crystal; symmetry; case; experiment; functional; remark; volume [Å³ per atom]
ordered In0.5Al0.25Ga0.25As; Pm; 3 + 3 superlattice; -; r²SCAN; -; 25.5
Cr1 N2 Ti1; P4/nmm; 4 + 4 superlattice; -; GGA-PBEsol; not the ground state; 8.9
SiS2-type beryllium bromide; -; -; volume = 26.77 Å³/atom (diffraction); PBE+D3(BJ); -; 26.3
zinc-blende InSb; F-43m; -; volume = 33.85 Å³/atom (diffraction); AM05; -; 35.4
cristobalite-type boron phosphate; -; -; volume = 10.38 Å³/atom (diffraction); GGA-PBEsol; -; 10.7
C6 Ge1 Hf1 Si4; P3m1; 1 + 1 superlattice; -; SCAN; -; 11.4
Ga1 Ir1 Re6; P4/mmm; 1 + 1 superlattice; -; r²SCAN; -; 14.6
ordered Ba0.5Sr0.5TiO3; P4/mmm; 1 + 1 superlattice; -; GGA-PBEsol; -; 12.2
cubic BaSnO3; Pm-3m; -; volume = 13.87 Å³/atom (diffraction); GGA-PBEsol; -; 14.1
MoN; P63/mmc; -; MoN (P63mc): volume = 10.01 Å³/atom (diffraction); LDA; -; 9.7
ordered Ti3Al0.5In0.5C; Pmma; 2 + 2 superlattice; -; GGA-PBEsol; -; 14.5
Br2 Cl1 Cs1 Sn1; P4/mmm; -; -; r²SCAN; -; 38.1
rubidium tin bromide; Pm-3m; -; -; PET-OMAD-S (machine-learned potential); -; 37.9
ordered MoS1.5Se0.5; P3m1; -; -; PBE+D3(BJ); -; 17.8
ordered Mg0.5Cd0.5SiP2; I-4; -; -; MACE-MPA-0 (machine-learned potential); -; 21.6
orthorhombic silicon disulfide; -; -; volume = 24.96 Å³/atom (diffraction); PBE+D3(BJ); -; 23.6